Q: What does DFT-LDA give for InTe in Fm-3m (+0.5% biaxial strain in the (001) plane)?
A: The mean atomic volume is 28.3 Å^3/atom.
Measurements on unstrained InTe (Fm-3m) find a volume of 29.22 Å³/atom (diffraction).

Q: What does PBE+D3 give for 2H-gold?
A: The mean atomic volume is 17.2 Å^3/atom.
In experiments on Au (P63/mmc), the volume is 17.77 Å³/atom (diffraction).

Task: estimate the MACE-MPA-0 (machine-learned potential) result for MnCo₂Ge in Fm-3m.
Answer: mean atomic volume 11.8 Å^3/atom

Task: estimate the PET-MAD-S 1.6 (machine-learned potential) result for CuAlAs2P2 in C2 (-1% biaxial strain in the (001) plane).
Answer: mean atomic volume 18.9 Å^3/atom

Task: estimate the GGA-PBEsol result for GaAlO3 in R32 (-2% biaxial strain in the (0001) plane).
Answer: mean atomic volume 8.9 Å^3/atom

Q: What does PET-OMat-S (machine-learned potential) give for tetragonal perovskite PbVO₃ (biaxial ε_∥ = +1.6%, (110) plane)?
A: The mean atomic volume is 15.0 Å^3/atom.
As measured, unstrained PbVO3 (P4mm) has a volume of 13.45 Å³/atom (90 K, diffraction).

Q: What does GGA-PBE give for TiNbCSi in R3m (2.5 GPa)?
A: The mean atomic volume is 13.5 Å^3/atom.

Q: What does GGA-PBEsol give for TiIr₂PtSi₄ in Pm (ε_[010] = -1%, uniaxial)?
A: The mean atomic volume is 14.9 Å^3/atom.